Computed values

According to GW (G0W0 from PBE), alpha-LiAlO₂ has a computed band gap of 9.3 eV.
According to DFT-PBEsol, scheelite ZrGeO₄ has a computed band gap of 3.9 eV.
According to HSEsol, antifluorite Li₂Se [Fm3̄m] (at 6 GPa) has a computed band gap of 3.6 eV.
As measured, Re (P63/mmc) at ambient pressure has a band gap of 0 eV (a metal, no gap). According to LAK, hcp Re [P63/mmc] (at 2 GPa) has a computed band gap of 0.0 eV.
In experiments on unstrained ZnTe (F-43m), the band gap is 2.39 eV (2 K). According to DFT-PBE, ZnTe [F-43m] (-1.5% biaxial strain in the (110) plane) has a computed band gap of 1.3 eV.
According to PBE+D3(BJ), RbO3Cl [R3m] has a computed band gap of 5.1 eV.
At the DFT-PBE level, ScIn₂GaN₄ [R3̄m] shows a computed band gap of 1.2 eV.
Experiment gives unstrained SrSe (NaCl type, Fm-3m) an optical gap of 3.73 eV (300 K, absorption edge). According to GW (G0W0 from PBE), rock salt SrSe [Fm3̄m] (-1.5% (001) biaxial strain) has a computed band gap of 3.4 eV.